When Ca₂MnAl₃ (R-3m) is calculated with DFT-r2SCAN, the mean atomic volume is 21.0 A^3/atom.

We ran r²SCAN+rVV10 on CsNdHgTe₃ (Cmcm) and found that its mean atomic volume is 37.9 A^3/atom.

We ran r²SCAN+U+rVV10 on Zn₂CoF₆ (P4₂/mnm) and found that its mean atomic volume is 11.5 A^3/atom.

We ran r²SCAN+rVV10 on HfGeF8 (Pmma) and found that its mean atomic volume is 11.7 A^3/atom.

We ran r²SCAN+rVV10 on tantalum tetratelluride (TaTe₄) (P4/nbm) and found that its mean atomic volume is 29.3 A^3/atom. As measured, TaTe4 (P4cc) has a volume of 28.89 Å³/atom (diffraction).

We ran DFT-r2SCAN on Mn₃CrSe₆ (R-3) and found that its mean atomic volume is 21.1 A^3/atom.

When tungsten mononitride (WN) (P6₃/mmc) is calculated with DFT-r2SCAN, the mean atomic volume is 10.2 A^3/atom. In the lab, WN (P-6m2) shows a volume of 10.23 Å³/atom (diffraction).

When Ca₂CuSe₃ (P3m1) is calculated with DFT-r2SCAN, the mean atomic volume is 24.0 A^3/atom.